Simulation summary

- orthorhombic AlB2P3 (Cmcm, No. 63): rev-vdW-DF2 atomic volume 17.9 Å3/atom
- Pt3TeSe5 (P3m1): optB86b-vdW density of states N(E) averaged over approximately E_F ± 0.2 eV 0.300 states/eV per atom
- tetragonal Mg2SSe (P-4m2, No. 115): r²SCAN+D3(BJ) calculated electronic band gap 3.53 eV
- trigonal Mg4GeSiO8 (P3m1, No. 156): DFT (PBEsol) static relative permittivity 8.1
- monoclinic Mg2SiGeN4 (Pc, No. 7): DFT (PBEsol) minimum first-shell distance around Mg 2.061 Å, d_max from Mg to its first coordination shell 2.114 Å
- tetragonal Sr2ZrRuO6 (I4/m, No. 87), +2% uniaxial strain along [001]: MACE-MPA-0 (machine-learned potential) energy difference ΔE with respect to the unstrained lattice 3.658 meV per atom, uniaxial tensile stress (negative in compression) 4.290 GPa
- trigonal MgZn3O4 (P3m1, No. 156), +0.8% biaxial strain in the (0001) plane: PET-OMat-S (machine-learned potential) energy difference ΔE with respect to the unstrained lattice 1.018 meV per atom, average in-plane normal stress (+ tensile, − compressive) 1.650 GPa
- trigonal WMoTe4 (P3m1, No. 156): rev-vdW-DF2 mass density 8.608 g/cm^3, mean nearest-neighbour (NN) spacing 2.734 Å, a-axis length 3.535 Å, unit-cell edge length c 56.34 Å
- NaCl-type InP: DFT (PBEsol) density of states N(E) averaged over approximately E_F ± 0.2 eV 0.525 states/eV per atom, average Fermi velocity 7.482 10⁵ m/s, Voigt–Reuss–Hill shear modulus 38.69 GPa, Hill Young's modulus E_H 100.8 GPa, total energy per atom referenced to the zinc-blende (B3) structure 178.5 meV per atom [experiment: InP (F-43m): shear modulus 34.3 GPa (isotropic average of measured elastic constants), Young's modulus 86 GPa]
- monoclinic NbSiCSn (Cm, No. 8), at 0.5 GPa: DFT (PBEsol) mass density 6.547 g/cm^3, mean nearest-neighbour (NN) spacing 2.160 Å, average distance from the Nb site to its first coordination shell 2.839 Å
- rhombohedral Sn2Si3Ge5 (R3m, No. 160): PET-MAD-S 1.6 (machine-learned potential) atomic volume 24.2 Å3/atom
- monoclinic TiW3 (P2/m, No. 10), -0.75% uniaxial strain along [001]: DFT-LDA d_max from Ti to its first coordination shell 2.735 Å, average transverse strain 0.260 %